Simulation summary

| Compound | Symmetry | System | Functional | Remark | Result | experimental value |
|---|---|---|---|---|---|---|
| Na₃Ag₃Sb₂ | No. 166 | - | MS2 | - | volume per atom 25.1 Å³/atom | - |
| SrTl₂Sb₂ | No. 166 | - | DFT-LDA | doubtful: it includes the strain energy of another functional's geometry | ΔEf -0.32 eV/atom | - |
| Cd₄Hg₂STe₅ | No. 156 | (0001)-plane biaxial strain: -1% | GGA-PBEsol | - | lowest zone-center optical phonon frequency (negative if imaginary) 15.36 cm⁻¹ | - |
| Mn₃Pt₂ | No. 123 | lattice fixed to that of Mn₃Ni₂ | OFR2 | - | computed bandgap energy 0.00 eV | - |
| fluorite-type PtIn₂ | - | - | SOGGA | - | volume per atom 21.3 Å³/atom | volume 21.48 Å³/atom (diffraction) |
| ordered PtS₁.₇₅Te₀.₂₅ | No. 160 | - | GGA-PBEsol | - | bulk modulus B0 52 GPa | - |
| ordered Mg₀.₁₂₅Cd₀.₂₅Zn₀.₆₂₅S | No. 156 | - | GGA-PBEsol | without LO-TO splitting | highest optical phonon frequency at Γ 394 cm⁻¹ | - |
| SbN₂F₅ | No. 71 | - | DSH+SOC | - | computed Eg^dir 11.23 eV | - |